| Formula | Symmetry | Case | Method | Result | lab value |
|---|---|---|---|---|---|
| cubic AlF3 | - | substitutional Mg on the Al site (Mg_Al), substitution level 1/8 | PBE | lattice constant a 3.685 Å; average distance from the dopant site to its 6 nearest neighbors 1.941 Å; change in average atomic volume 2.989 % | - |
| InAlPAs | P3m1 | - | r2SCAN | lattice constant a 4.082 Å; unit-cell parameter c 20.19 Å | - |
| rock-salt ZrN | Fm-3m | - | PBEsol | lattice constant a 4.554 Å | a = 4.56 Å (cubic, 298 K) |
| Ba2ZnMoO6 | Fm-3m | - | PBE | lattice constant a 8.180 Å; ρ 6.456 g/cm^3; avg. NN distance r_NN 2.150 Å; minimum interatomic distance 1.938 Å | a = 8.103 Å |
| orthorhombic GeSe2 | Fdd2, no. 43 | - | PBE | lattice constant a 11.77 Å; length of lattice vector b 24.15 Å; unit-cell parameter c 8.549 Å; ρ 3.782 g/cm^3; avg. NN distance r_NN 2.396 Å; minimum interatomic distance 2.395 Å | GeSe2 (amorphous): density = 4.16 g/cm³ (293 K) |
| In5AlAs6 | Cm | - | PBE | lattice constant a 22.45 Å; length of lattice vector b 4.318 Å; unit-cell parameter c 7.482 Å; β (conventional cell) 109.5 deg | - |
| chalcopyrite AgInSe2 | I-42d | Ge substituting for In, 25% Ge | PBEsol | lattice constant a 6.044 Å; unit-cell parameter c 11.83 Å; average distance from the dopant site to its 4 nearest neighbors 2.539 Å; change in average atomic volume -1.057 % | - |
| rhombohedral Ti2Pd3Si2 | R3m, no. 160 | substitutional Ge on the Si site (Ge_Si) (11-fold site), dopant: Ge, 12.5% | PBEsol | lattice constant a 4.190 Å; unit-cell parameter c 21.33 Å; average distance from the dopant site to its 11 nearest neighbors 2.828 Å; change in average atomic volume 0.316 % | - |
| 1T-PtSe2 | P-3m1 | Bi substituting for Se, 1 in 18 | PBE+D3(BJ) | lattice constant a 3.790 Å; unit-cell parameter c 4.918 Å; average distance from the dopant site to its 3 nearest neighbors 2.716 Å; change in average atomic volume 2.971 % | - |
| TiSiN2O | P21 | - | r2SCAN | lattice constant a 5.586 Å; length of lattice vector b 5.020 Å; unit-cell parameter c 5.657 Å; β (conventional cell) 117.6 deg | - |
| trigonal Pd2Ge | P31m, no. 157 | substitutional Ga on the Ge site (Ga_Ge) (site 1 of 2), substitution level 1/9 | PBEsol | lattice constant a 6.681 Å; unit-cell parameter c 3.424 Å; average distance from the dopant site to its 9 nearest neighbors 2.620 Å; change in average atomic volume 0.040 % | - |
| monoclinic ordered Ge0.75Si0.25O2 | C2, no. 5 | - | r2SCAN | lattice constant a 7.045 Å; length of lattice vector b 7.040 Å; unit-cell parameter c 7.025 Å | - |
| tetragonal ordered Na0.5Li0.5FeAs | P4mm, no. 99 | - | PBEsol | lattice constant a 3.803 Å; unit-cell parameter c 6.686 Å | - |
| Ta2O5 | Cmmm | - | PBE | lattice constant a 3.871 Å; length of lattice vector b 13.14 Å; unit-cell parameter c 3.889 Å | - |
| tetragonal NaHF2 | I4/mcm, no. 140 | - | r2SCAN | lattice constant a 5.130 Å; unit-cell parameter c 5.705 Å | - |
| trigonal SiC | P3m1, no. 156 | substitutional B on the C site (B_C) (site 5 of 5), substitution level 1/20 | PBEsol | lattice constant a 3.086 Å; unit-cell parameter c 12.69 Å; average distance from the dopant site to its 4 nearest neighbors 1.949 Å; change in average atomic volume 1.084 % | - |